- silver aluminate (space group Pna2_1): hybrid DFT (HSE06) calculated Eg (direct) 2.604 eV
- TiFeCoSi (space group F-43m), on the lattice of CrFeCoSi: BLYP magnetic moment per atom 0.24 μ_B/atom [experiment: unstrained TiFeCoSi (F-43m): saturation moment per atom = 0.3108 μB (magnetometry)]
- TiSn2 (space group Fddd): PET-OMAD-S (machine-learned potential) V/N 20.4 Å³ per atom
- SrMg2SnSi (space group I4mm): hybrid DFT (HSE06) (remark: doubtful) DOS within ~0.2 eV of EF 0.223 states/eV per atom
- ordered GaP0.2As0.8 (space group I-4m2): rev-vdW-DF2 (remark: doubtful: the gap is so narrow that the bands may be inverted) hole effective mass (harmonic mean over directions) 0.045 m_0
- zinc fluoride (space group P4_2/mnm), on the lattice of MgF2: DFT-PBEsol average nearest-neighbour interatomic distance 1.973 Å, average Zn-site bond length (6 nearest neighbors) 1.994 Å
- LiCuZn2 (space group P63/mmc): DFT (LDA) DOS within ~0.2 eV of EF 0.400 states/eV per atom
- Hg2Cd4S3Se3 (space group P3m1): SevenNet-0 (machine-learned potential) bulk modulus K 46 GPa
- KGaSSe (space group R3m): HSE06+D3(BJ) calculated Eg (direct) 2.365 eV
- WCoIrRh (space group I-4m2): DFT (r2SCAN) V/N 13.7 Å³ per atom
- cobalt monoboride (space group P6_3/mmc), on the lattice of IrB: optB88-vdW magnetic moment per atom 0.00 μ_B/atom
- Ir2CoAl3 (space group P4/mmm): r2SCAN+SOC magnetic moment per atom 0.07 μ_B/atom
- PtBiTe (space group Pmn2_1): MACE-MPA-0 (machine-learned potential) ΔHf -0.37 eV/atom
- Ga6As5Sb (space group Pmm2): PET-OMat-S+D3(BJ) (machine-learned potential) ΔHf -0.24 eV/atom
- NbSn3Se8 (space group P2/m): rVV10 (remark: without LO-TO splitting) highest phonon wavenumber at q = 0 (without LO–TO splitting) 228 cm-1
- Cu3Au-type PdAu3: PET-OMat-S (machine-learned potential) ΔHf -0.10 eV/atom [experiment: PdAu3 (alloy, Fm-3m): formation enthalpy = -32 kJ/mol (298 K, direct reaction calorimetry)]